Calculated properties

CaC2-type barium peroxide by PBE+D3(BJ) (remark: without LO-TO splitting) → highest phonon wavenumber at q = 0 (without LO–TO splitting) 883 cm^-1 [measured: highest zone-centre phonon 843 cm⁻¹ (powder, Raman)]
cubic NbNiSi (F-43m, cubic) by LDA (remark: without LO-TO splitting) → highest phonon wavenumber at q = 0 (without LO–TO splitting) 318 cm^-1
pyrite-type osmium disulfide (Pa-3, cubic) by PET-OMat-S (machine-learned potential) (remark: without LO-TO splitting) → highest phonon wavenumber at q = 0 (without LO–TO splitting) 446 cm^-1
B1 vanadium carbide, -2% biaxial strain in the (001) plane by rev-vdW-DF2 (remark: without LO-TO splitting) → highest phonon wavenumber at q = 0 (without LO–TO splitting) 620 cm^-1
trigonal ReSSe (P-3m1, trigonal) by PBE+D3(BJ) (remark: without LO-TO splitting) → highest phonon wavenumber at q = 0 (without LO–TO splitting) 377 cm^-1
Nb8C5 (R-3m) by SevenNet-l3i5 (machine-learned potential) (remark: without LO-TO splitting) → highest phonon wavenumber at q = 0 (without LO–TO splitting) 602 cm^-1
rhombohedral SnCSi6 (R3m, rhombohedral) by PBE (remark: without LO-TO splitting) → highest phonon wavenumber at q = 0 (without LO–TO splitting) 543 cm^-1
LiZnP (F-43m), -1% biaxial strain in the (001) plane by PBEsol (remark: without LO-TO splitting) → highest phonon wavenumber at q = 0 (without LO–TO splitting) 390 cm^-1 [measured: unstrained LiZnP (F-43m): highest zone-centre phonon 363 cm⁻¹ (Raman scattering)]
GeC2O6 (C2) by MACE-MPA-0 (machine-learned potential) (remark: without LO-TO splitting) → highest phonon wavenumber at q = 0 (without LO–TO splitting) 1063 cm^-1
cubic MgLi2 (Fd-3m, cubic), -1% biaxial strain in the (001) plane by MEAM (force field) (remark: without LO-TO splitting) → highest phonon wavenumber at q = 0 (without LO–TO splitting) 419 cm^-1
tetragonal NaTi2CAs (P4mm, tetragonal), on the lattice of NaTi2CP by PBEsol (remark: without LO-TO splitting) → highest phonon wavenumber at q = 0 (without LO–TO splitting) 608 cm^-1
tetragonal MgLaScO4 (I4mm, tetragonal) by CHGNet 0.3.0 (machine-learned potential) (remark: without LO-TO splitting) → highest phonon wavenumber at q = 0 (without LO–TO splitting) 768 cm^-1
cubic BaSnO3 (Pm-3m), +0.5% uniaxial strain along [111] by PBEsol (remark: without LO-TO splitting) → highest phonon wavenumber at q = 0 (without LO–TO splitting) 609 cm^-1 [measured: BaSnO3 (cubic perovskite, Pm-3m): highest zone-centre phonon 723 cm⁻¹ (single crystal, LO3 mode, flux-grown, far-IR spectroscopy)]
trigonal CdHgZnS3 (P3m1, trigonal) by PBEsol (remark: without LO-TO splitting) → highest phonon wavenumber at q = 0 (without LO–TO splitting) 323 cm^-1
fluorite-type CoSi2 (Fm-3m) by PBE (remark: without LO-TO splitting) → highest phonon wavenumber at q = 0 (without LO–TO splitting) 332 cm^-1
SnCdTe2 (R-3m) by PBEsol (remark: without LO-TO splitting) → highest phonon wavenumber at q = 0 (without LO–TO splitting) 125 cm^-1
cubic ordered Cd0.25Hg0.75Se (P-43m, cubic), -1% biaxial strain in the (001) plane by LDA (remark: without LO-TO splitting) → highest phonon wavenumber at q = 0 (without LO–TO splitting) 190 cm^-1
monoclinic RuCo3Si8 (C2/m, monoclinic) by GFN1-xTB (tight binding) (remark: without LO-TO splitting) → highest phonon wavenumber at q = 0 (without LO–TO splitting) 416 cm^-1
tetragonal ZrGeO4 (zirconium germanate) (I-4m2, tetragonal) by PBEsol (remark: without LO-TO splitting) → highest phonon wavenumber at q = 0 (without LO–TO splitting) 717 cm^-1 [measured: ZrGeO4 (I41/a): highest zone-centre phonon 802 cm⁻¹ (powder, Raman spectroscopy)]
tetragonal CsKAgSbCl6 (P4/nmm, tetragonal) by PET-MAD-S 1.6 (machine-learned potential) (remark: without LO-TO splitting) → highest phonon wavenumber at q = 0 (without LO–TO splitting) 281 cm^-1
macedonite (lead titanate) by PBEsol (remark: without LO-TO splitting) → highest phonon wavenumber at q = 0 (without LO–TO splitting) 653 cm^-1 [measured: highest zone-centre phonon 626.8 cm⁻¹ (tetragonal perovskite, ceramic, 300 K, unpolarised Raman)]
SnCdSSe, two-dimensional (2D) nanosheet, +0.8% biaxial strain in its plane by LDA (remark: without LO-TO splitting) → highest phonon wavenumber at q = 0 (without LO–TO splitting) 255 cm^-1
t-zirconia, -3% uniaxial strain along [001] by rigid-ion Morse (force field) (remark: doubtful: this method may have relaxed the cell to another structure than the given one; without LO-TO splitting) → highest phonon wavenumber at q = 0 (without LO–TO splitting) 801 cm^-1 [measured: unstrained ZrO2 (tetragonal, P42/nmc): highest zone-centre phonon 648 cm⁻¹ (powder, Raman spectroscopy)]
hexagonal WN (tungsten mononitride) (P63mc, hexagonal), -1.2% biaxial strain in the (0001) plane by PBE (remark: without LO-TO splitting) → highest phonon wavenumber at q = 0 (without LO–TO splitting) 719 cm^-1